First-principles data

DFT-PBE run on Ba2ScCAs (space group P-6m2), (11-20) surface, 4.2 Å film (remark: doubtful) finished: work function φ = 2.12 eV
revPBE run on Rb₂Pd₃Se₄ (space group Fddd, no. 70), (010) surface, 8.5 Å slab finished: work function φ = 4.05 eV
DFT (r2SCAN) run on TiPtSi₂ (space group Pmc2₁, no. 26), (010) surface, 4.7 Å slab finished: work function φ = 4.79 eV
DFT (r2SCAN) run on beta-tin silicon, (001) surface, 12.4 Å slab finished: work function φ = 4.65 eV; vs experiment: Si (Fd-3m): work function = 4.85 eV (single crystal, (001) face, 2x1 reconstructed clean surface)
rev-vdW-DF2 run on Zn2PBr, Se substituting for P in a sheet, 25% Se (remark: doubtful) finished: work function φ = 3.05 eV
DFT-PBEsol run on Ni₂Ag₃, (100) thin film, approximately 8 Å thick finished: work function φ = 4.63 eV
DFT-PBE run on C54 titanium digermanide, (010) surface, 10.7 Å slab finished: work function φ = 4.64 eV
DFT (r2SCAN) run on TaMo₂ (space group Fmmm, no. 69), (100) surface, 4.8 Å slab finished: work function φ = 3.95 eV
DFT-PBEsol run on RuAg2 (space group Fm-3m), (111) surface, 14.4 Å film finished: work function φ = 4.95 eV
DFT-PBEsol run on GaAlInN₃ (space group P3m1, no. 156), (112̄0) surface, 4.6 Å slab finished: work function φ = 4.71 eV
DFT-PBE run on TiPdGe (space group P-62m), (10-10) surface, 9.6 Å film finished: work function φ = 4.42 eV
DFT (r2SCAN) run on alpha-chromium, (001) surface, 9.9 Å slab (remark: doubtful) finished: work function φ = 4.02 eV; vs experiment: Cr (bcc, Im-3m): work function = 4.45 eV
PW91 run on beta-tin-type indium antimonide (space group I4̄m2, no. 119), (100) surface, 5.8 Å slab finished: work function φ = 4.49 eV; vs experiment: InSb (F-43m): work function = 4.77 eV (300 K, photoelectric emission)
DFT-PBE run on AuFeSe₂ (space group R3m, no. 160), (112̄0) surface, 6.2 Å slab (remark: doubtful: the cells may differ in a second way, such as a distortion that only some of them made, so their differences needn't come from the stated change) finished: work function φ = 5.23 eV
r2SCAN+rVV10 run on MoReS3Se (space group Pm), sheet, 2 layers (remark: doubtful) finished: work function φ = 4.32 eV
r2SCAN+SOC run on Cu₃Sn (space group P6₃/mmc, no. 194), (0001) surface, 4.2 Å slab (remark: doubtful: the k-mesh, or the interpolation on it, may be too coarse) finished: work function φ = 4.48 eV
DFT-PBEsol run on TiCu₂ (space group Cmcm, no. 63), (001) surface, 10.9 Å slab finished: work function φ = 4.60 eV
HSE03 run on antimony telluride, arsenic at the tellurium position (AsTe) (6-fold site) in a sheet, doped with 8.33% arsenic, biaxially strained in-plane by -2% finished: work function φ = 5.08 eV
DFT (r2SCAN) run on hexagonal niobium disilicide, (0001) surface, 4.4 Å slab finished: work function φ = 4.27 eV; vs experiment: NbSi2 (P6222): work function = 4.18 eV (298 K)
DFT-PBE run on RuZnB4 (space group Pmm2), (110) surface, 4.9 Å film finished: work function φ = 4.42 eV
DFT-PBEsol run on FePtGa₂ (space group P4/mmm, no. 123), (110) surface, 10.5 Å slab (remark: doubtful) finished: work function φ = 4.96 eV
DFT (LDA) run on VSn₄S₁₀ (space group C2/m, no. 12), two-dimensional (2D) nanosheet, number of layers: 2 (remark: doubtful: the cells may differ in a second way, such as a distortion that only some of them made, so their differences needn't come from the stated change) finished: work function φ = 6.12 eV
DFT-PBEsol run on CoB (space group Pnma), (001) surface, 3.9 Å film finished: work function φ = 5.32 eV
hybrid DFT (HSE06) run on SrVN₂ (space group P2₁/c, no. 14), (010) surface, 11.0 Å slab finished: work function φ = 3.31 eV
DFT-PBEsol run on W₂MoSi₆, (100) thin film, ~12 Å thick ({112} of the parent tetragonal lattice) finished: work function φ = 4.82 eV
DFT-PBEsol run on CaGa₂, (101̄0) thin film, thickness ~8 Å, Al replacing the outermost Ga atoms finished: work function φ = 4.46 eV
DFT-PBEsol run on CrB-type calcium monosilicide (space group Cmcm, no. 63), (001) surface, 3.9 Å slab finished: work function φ = 2.84 eV
BLYP run on CoPd (space group C2/m, no. 12), (001) surface, 13.1 Å slab finished: work function φ = 4.38 eV
DFT-PBEsol run on MnFe₆ (space group C2/m, no. 12), (001) surface, 14.4 Å slab (remark: doubtful) finished: work function φ = 4.57 eV
vdW-DF2 run on LiFeI₄ (space group C2/m, no. 12), two-dimensional (2D) nanosheet, number of layers: 2 finished: work function φ = 5.99 eV
optB88-vdW run on IrTe2 (space group C2/m), (100) surface, 10.1 Å film finished: work function φ = 4.90 eV; vs experiment: IrTe2 (P-3m1): work function = 5.3 eV (single crystal, (001) face, 298 K, photoemission secondary-electron edge)
DFT-PBEsol run on PtMn (space group P4/mmm, no. 123), (110) surface, 10.1 Å slab (remark: not the ground state) finished: work function φ = 4.74 eV